DFT results

crystal	space group	observed	theory	remark	maximum zone-center phonon frequency (no LO-TO splitting) [cm^-1]
C7H9NO2S	P1	-	r2SCAN+D3(BJ)	without LO-TO splitting	3526
ZnAl2O4	Cmcm	ZnAl2O4 (Fd-3m): highest zone-centre phonon 758 cm⁻¹ (single crystal, Raman)	SevenNet-l3i5+D3(BJ) (machine-learned potential)	without LO-TO splitting	755